Calculated properties

r²SCAN gives TaPdAu in Ama2 a magnetic moment of 0.00 μB/atom.

r2SCAN+rVV10 predicts that tetragonal SnAs in #107 has a magnetic moment of 0.00 μB/atom.

GGA-PBE predicts that orthorhombic ThB2C in #51 has a magnetic moment of 0.00 μB/atom.

r2SCAN+U gives tetragonal Na2NiF5 in #83 a magnetic moment of 0.00 μB/atom.

r²SCAN gives hexagonal SrTl3 in #194 a magnetic moment of 0.00 μB/atom.

r2SCAN+rVV10 predicts that Rb3IF2 in P-3m1 has a magnetic moment of 0.00 μB/atom.

r2SCAN+rVV10 predicts that NaZn4P3 in P4/mmm has a magnetic moment of 0.00 μB/atom.

r²SCAN predicts that tetragonal NiZrTiN2 in #107 has a magnetic moment of 0.00 μB/atom.

r2SCAN+rVV10 gives rhombohedral KLaTe2 in #166 a magnetic moment of 0.00 μB/atom.

r²SCAN predicts that hexagonal YPdSn in #186 has a magnetic moment of 0.00 μB/atom.

r2SCAN+rVV10 gives Hf2ZrZnN in Cmcm a magnetic moment of 0.00 μB/atom.

r2SCAN+rVV10 predicts that monoclinic ordered InI0.75Cl0.25 in #6 has a magnetic moment of 0.00 μB/atom.

PBE0 gives Na2CaZrO4 in P1 a magnetic moment of 0.00 μB/atom.

r²SCAN predicts that Th5SbTe4 in I4/m has a magnetic moment of 0.00 μB/atom.

r²SCAN gives tetragonal Cu2ZnSnS4 in #82 a magnetic moment of 0.00 μB/atom.

r²SCAN predicts that rhombohedral NaSn3As4 in #166 has a magnetic moment of 0.00 μB/atom.

r²SCAN gives monoclinic CuAsP in #14 a magnetic moment of 0.00 μB/atom.

r²SCAN gives tetragonal Mg2Rh2BeZn in #123 a magnetic moment of 0.00 μB/atom.

r2SCAN+rVV10 predicts that orthorhombic CsI2Br in #62 has a magnetic moment of 0.00 μB/atom.

r²SCAN gives CsAgF6 in R-3 a magnetic moment of 0.00 μB/atom.

r²SCAN gives rhombohedral Tl2SrS2 in #166 a magnetic moment of 0.00 μB/atom.

r²SCAN gives antiperovskite Sm3SnC (remark: 4f moments left out) a magnetic moment of 0.00 μB/atom.

vdW-DF-cx gives Pb2TiO4 in Imm2 a magnetic moment of 0.00 μB/atom.

In experiments on Fe3Ge (Fm-3m), the saturation moment per atom is 1.323 μB (saturation magnetisation). r²SCAN gives D03 Fe3Ge a magnetic moment of 1.79 μB/atom.

r²SCAN gives rhombohedral LiSb(CO3)2 in #148 a magnetic moment of 0.00 μB/atom.

r2SCAN+D4 predicts that trigonal ordered MoSe1.5S0.5 in #156 has a magnetic moment of 0.00 μB/atom.

GGA-PBEsol predicts that tetragonal SrCuGe3 in #107 has a magnetic moment of 0.00 μB/atom.

r2SCAN+rVV10 predicts that tetragonal Bi2NbO4(AsO4) in #82 has a magnetic moment of 0.00 μB/atom.

r²SCAN gives orthorhombic InCl in #63 a magnetic moment of 0.00 μB/atom.

r2SCAN+rVV10 gives hexagonal HgTi2Si2N5 in #187 (remark: the magnetic order is undecided) a magnetic moment of 0.03 μB/atom.

r²SCAN predicts that LiReO4 in F-43m has a magnetic moment of 0.00 μB/atom.

r²SCAN gives BaMgGe4 in P6/mmm a magnetic moment of 0.00 μB/atom.